First-principles data

LDA run on BaMg14Ga (Amm2), +0.5% biaxial strain in the (010) plane finished: largest Mg–ligand distance in the first coordination shell = 3.454 Å, lattice strain perpendicular to the (010) planes = -0.403 %
PBE+D3(BJ) run on MoReSe4 (P-6m2), P = 4.5 GPa finished: cell volume per atom = 18.1 A^3/atom
GGA-PBE run on EuZnAlP2 (Cm) finished: cell volume per atom = 19.8 A^3/atom
r2SCAN+D3(BJ) run on NbOCl3 (P4_2/mnm), (001) plane strained biaxially by -1.2% finished: lattice strain perpendicular to the (001) planes = 0.081 %
MACE-MPA-0 (machine-learned potential) run on VAsBr (Cmmm) (remark: doubtful: it relaxed to a cell whose proportions differ from the given one's by over 8%) finished: cell volume per atom = 23.4 A^3/atom
GGA-PBE run on Ge8SiC (Imm2) finished: largest C–ligand distance in the first coordination shell = 2.206 Å
PET-OMat-S (machine-learned potential) run on NbPO5 (P4/nmm) finished: cell volume per atom = 12.7 A^3/atom [observed: NbPO5 (P4/n): volume = 11.97 Å³/atom (298 K, diffraction)]
GGA-PBE run on Ag2GaAlS4 (I-4) (remark: doubtful: it includes the strain energy of another functional's geometry) finished: formation energy from the elements = -0.62 eV/atom